DFT results

Compound & Symmetry & System & Method & Remark & Result & expt. \\
\hline
InAl2GaPAs3 & Pm & +1% biaxial strain in the (001) plane & GGA-PBEsol & - & E_strain 1.747 meV per atom & - \\
AlO6Sr2Ta & P4/mmm, #123 & +1% equibiaxial strain in (001) & r²SCAN & doubtful & directional harmonic mean hole mass ⟨1/mh*⟩⁻¹ 1.283 m0 & - \\
LiMgSn & F-43m, #216 & - & GGA-PBEsol & - & atomic volume 21.3 Å³/atom & - \\
CrCsMo2O8 & P-3m1, #164 & - & PBE+U & - & enthalpy of formation -2.23 eV per atom & - \\
MoSTe & R3m, #160 & - & PBE+D3(BJ) & - & theoretical VBM–CBM gap 0.34 eV & - \\
Li3VO4 & Pnma & +3% uniaxial strain along [001], other dimensions held & GGA-PBEsol & - & theoretical VBM–CBM gap 3.85 eV & unstrained Li3VO4 (Pmn21): optical gap = 3.87 eV (single crystal, UV-visible transmission edge) \\
BaMn4O7Sc & C2, #5 & - & r²SCAN & - & magnetization M 0.00 μB/atom & - \\
C3Si3Sn2Ti2 & P3m1, #156 & - & rev-vdW-DF2 & - & atomic volume 15.4 Å³/atom & - \\
ilmenite-type MnO3Sn & - & - & DFT-LDA & not the ground state & largest single-site spin moment (m_max) 4.062 μ_B & - \\
NbTe2 & Pa-3 & - & optB86b-vdW & doubtful: it includes the strain energy of another functional's geometry & enthalpy of formation -0.05 eV per atom & - \\
ordered RbAuI2.5Cl0.5 & Cm, #8 & -2% equibiaxial strain in (100) & GGA-PBEsol & - & E_strain 4.506 meV per atom; mean biaxial stress (tension positive) -1.004 GPa & - \\
Zr3Sn & Fm-3m & - & GGA-PBEsol & - & ρ 7.627 g cm⁻³; mean nearest-neighbor separation 3.027 Å; lattice constant a 6.991 Å; average Zr-site bond length (8 nearest neighbors) 3.027 Å & - \\
Mg3Cd2O5 & I4/mmm & +2.4% biaxial strain in the (100) plane, other dimensions held & GGA-PBEsol & - & CBM effective mass 0.21 m0 & - \\
ZrHfO4 & P21 & - & GGA-PBEsol & - & CBM effective mass 1.39 m0 & - \\
BeCdS3Zn & P3m1, #156 & - & DFT-LDA & - & directional harmonic mean hole mass ⟨1/mh*⟩⁻¹ 0.461 m0 & - \\
IIn2Sb & P63mc, #186 & +2% equibiaxial strain in (0001) & DFT-LDA & - & theoretical lowest direct band-gap energy E_dir 0.856 eV & - \\